Y7CoI12 [R-3], Lu substituting for Y (6-fold site), 14.3% Lu by HSE → calculated maximum gap around the Fermi energy 1.661 eV, calculated energy of the lowest unoccupied state relative to the highest occupied state 0.949 eV
VGe₂O₆ [C2/c], (001) slab, film thickness 10.4 Å by CHGNet 0.3.0 (machine-learned potential) → surface energy γ 0.82 J m-2
FePtCu [Imm2] by SOGGA → N(E) within ~0.4 eV of EF 0.637 states/eV per atom, spin polarization near the Fermi level -46.78 %, maximum spin magnetic moment on a single atom 2.940 μB
NiAu₅, thin (100)-oriented layer, ~13 Å slab cut parallel to {100} of the tetragonal parent structure, with Ag occupying the outermost Au sites by GGA-PBEsol → N(E) within ~0.2 eV of EF 0.510 states/eV per atom
LiMoOsAl [F4̄3m], (110) slab, film thickness 4.3 Å by r²SCAN+SOC → work function 3.77 eV
Ag2Cr2O7 [P-1], Pb substituting for Ag (5-fold site), 1 in 8 by r²SCAN → a-axis length 6.859 Å, lattice parameter b 6.971 Å, lattice constant c 7.093 Å, average bond length at the dopant site (5 nearest neighbors) 2.504 Å, change in average atomic volume 1.764 %
wurtzite-derived Mg₂SbN₃ by PBEsol+D3(BJ) → calculated VBM–CBM gap 1.52 eV
Ti₄Co₃Ni [Amm2] by HSE → calculated VBM–CBM gap 0.00 eV
PdTe₂O₅ [C2/c] by MS2 → calculated maximum gap around the Fermi energy 1.152 eV, calculated energy of the lowest unoccupied state relative to the highest occupied state 1.152 eV
Mg₄IrPtSi₂ [P6̄m2], neutral vacant platinum site (Va_Pt), 32 atoms per supercell, pure elements as reference by rSCAN (remark: doubtful: it includes the strain energy of another functional's geometry) → formation energy E_f 4.44 eV
CaMg₂Cu₂ [C2/m], (001) slab, film thickness 10.0 Å by HSE (remark: doubtful: it includes the strain energy of another functional's geometry) → surface energy γ 0.85 J m-2
Sc₂V₂O₇ [C2/m], (010) slab, film thickness 8.9 Å by HSE → magnetic moment per atom 0.18 μ_B/atom
KRuO₃ [R3̄m] by GGA-PBEsol → atomic volume 14.1 Å^3/atom
KNa₂NiO₂ [I4/mmm] by r²SCAN+rVV10 (remark: doubtful: the run may have ended in a false, metastable or unconverged electronic or spin state) → N(E) within ~0.4 eV of EF 0.452 states/eV per atom, spin polarization near the Fermi level -100 %, maximum spin magnetic moment on a single atom 0.768 μB
MnP-type platinum monogermanide [Pnma] by GGA-PBEsol → calculated VBM–CBM gap 0.00 eV; vs expt.: band gap 0 eV (a metal, no gap)
Mg₃RhPd₂Ga₃ [P6̄2m] by r²SCAN → a-axis length 7.176 Å, lattice constant c 3.267 Å